DFT results

Task: estimate the DFT (PBEsol) result for CsRbZrF<sub>6</sub> in P-3m1, no. 164 (-1.5% uniaxial strain parallel to [1-100]).
Answer: calculated smallest direct gap 6.980 eV

Q: What does DFT-LDA give for zinc-blende ZnS (ε<sub>biax</sub> = -2.4% in the (001) plane)?
A: The energy relative to the unstrained structure is 7.187 meV atom⁻¹ and the direction-averaged in-plane stress σ<sub>ip</sub> (positive for tension) is -2.633 GPa.

Q: What does r2SCAN meta-GGA give for GeC<sub>5</sub>Si<sub>2</sub> in Cm, no. 8 (+1% uniaxial strain parallel to [100])?
A: The calculated band-gap energy is 1.49 eV.

When MgZnO2 (alloy, P63mc) is measured, the band gap is 4.5 eV (film).
Task: estimate the optB88-vdW result for MgZnO<sub>2</sub> in Pmn2<sub>1</sub>, no. 31.
Answer: calculated smallest direct gap 1.880 eV

Task: estimate the PBE+D3(BJ) result for Cd2I3Cl in R-3m (+1.6% biaxial strain in the (0001) plane, other dimensions held).
Answer: total (electronic + ionic) dielectric constant 9.9

Q: What does DFT-LDA give for BaAl2TiO6 in R32?
A: The lowest zone-center optical phonon frequency (negative if imaginary) is -332.2 cm⁻¹.

Task: estimate the PET-OMat-S (machine-learned potential) result for Fe5Pd2PtNi2 in P4mm.
Answer: lowest zone-center optical phonon frequency (negative if imaginary) 58.43 cm⁻¹

Experiment gives Si (Fd-3m) a volume of 20.02 Å³/atom (298 K, diffraction).
Task: estimate the MACE-MPA-0 (machine-learned potential) result for open-framework Si (Si24) in Cmcm.
Answer: volume 21.7 Å3/atom

Task: estimate the HSE06@PBE result for Sr<sub>2</sub>HgB<sub>2</sub>O<sub>6</sub> in R-3m, no. 166 (ε<sub>biax</sub> = -3% in the (0001) plane).
Answer: calculated smallest direct gap 3.131 eV

Task: estimate the PET-OMat-S (machine-learned potential) result for KBi<sub>2</sub> in Fd-3m, no. 227.
Answer: volume 36.8 Å3/atom

Q: What does DFT (PBEsol) give for MnFeCo in P3m1, no. 156?
A: The electronic density of states near the Fermi level (within about 0.2 eV) is 1.366 states/eV per atom, the Fermi-surface average of v<sub>F</sub> is 2.912 10⁵ m/s, the spin polarization near E<sub>F</sub> is -1.93 % and the maximum local spin moment is 0.649 Bohr magnetons.

Q: What does SevenNet-l3i5 (machine-learned potential) give for CsP4F13 in I-4 (-0.75% uniaxial strain along [001])?
A: The volume is 17.6 Å3/atom.

Task: estimate the rigid-ion Morse (force field) result for BaCaZr<sub>2</sub>O<sub>6</sub> in Amm2, no. 38 (remark: without LO-TO splitting).
Answer: maximum zone-center phonon frequency (no LO-TO splitting) 911 cm⁻¹

As measured, RbBr (Fm-3m) has a band gap of 7.2 eV (NaCl structure).
Q: What does GW (G0W0@PBE) give for rock-salt RbBr?
A: The calculated smallest direct gap is 6.784 eV.

Q: What does HSE06@PBE give for LiAgCl2 in R-3m?
A: The calculated smallest direct gap is 4.591 eV.

As measured, Ta2C (P-3m1) has a = 3.104, c = 4.939 Å (anti-CdI2 type, neutron powder diffraction) and a density of 15.1 g/cm³ (298 K).
Q: What does DFT (PBEsol) give for α-Ta<sub>2</sub>C in P-3m1, no. 164?
A: The a is 3.097 Å, the c lattice constant is 4.923 Å, the density is 15.18 g/cm3, the average nearest-neighbor distance is 2.179 Å, the minimum first-shell coordination distance d<sub>min</sub> of Ta is 2.179 Å and the longest center-to-vertex distance in the Ta coordination polyhedron is 2.179 Å.

Task: estimate the PBE+D3(BJ) result for antiperovskite Sr<sub>3</sub>PbO in Pm-3m, no. 221.
Answer: incompressibility 43 GPa

Q: What does SCAN give for rock-salt InN in Fm-3m (+1.5% biaxial strain in the (001) plane)?
A: The energy relative to the unstrained structure is 4.678 meV atom⁻¹ and the direction-averaged in-plane stress σ<sub>ip</sub> (positive for tension) is 4.057 GPa.

Q: What does PET-OMat-S (machine-learned potential) give for V<sub>6</sub>GaPb in Pm-3, no. 200?
A: The volume is 14.9 Å3/atom.

Q: What does DFT (PBE) give for Sn<sub>2</sub>GeSeTe<sub>2</sub> in P-3m1, no. 164 ((0001) plane strained biaxially by +1.6%, remaining dimensions unchanged)?
A: The direction-averaged in-plane stress σ<sub>ip</sub> (positive for tension) is 1.411 GPa.

Task: estimate the PET-OMat-S (machine-learned potential) result for FePdB<sub>2</sub> in I-4m2, no. 119.
Answer: isotropic shear modulus μ (Hill approximation) 73.83 GPa, Young's modulus (Voigt–Reuss–Hill average) 199.0 GPa, elastic stiffness constant C<sub>11</sub> 305.9 GPa, elastic stiffness constant C<sub>12</sub> 157.4 GPa, elastic stiffness constant C<sub>13</sub> 195.8 GPa and elastic stiffness constant C<sub>33</sub> 250.3 GPa

Q: What does PBE+D3 give for Sr<sub>2</sub>Zn<sub>4</sub>TlIn in R-3m, no. 166?
A: The elastic stiffness constant C<sub>33</sub> is 54.84 GPa, the elastic stiffness constant C<sub>44</sub> is 14.25 GPa, the Hill-averaged Poisson ratio is 0.322, the longitudinal sound speed in the polycrystalline material is 2.844 km/s, the v<sub>t</sub> (polycrystal) is 1.458 km/s and the Debye temperature from elastic wave velocities is 170.2 K.

When PbTe (Fm-3m) is measured, the volume is 33.60 Å³/atom (diffraction).
Task: estimate the DFT (PBE) result for rock-salt PbTe in Fm-3m.
Answer: volume 35.4 Å3/atom

Q: What does r2SCAN meta-GGA give for Pb<sub>2</sub>ZrHfO<sub>6</sub> in P4mm, no. 99 (cell parameters taken from Pb<sub>2</sub>ZrTiO<sub>6</sub>)?
A: The calculated band-gap energy is 2.60 eV.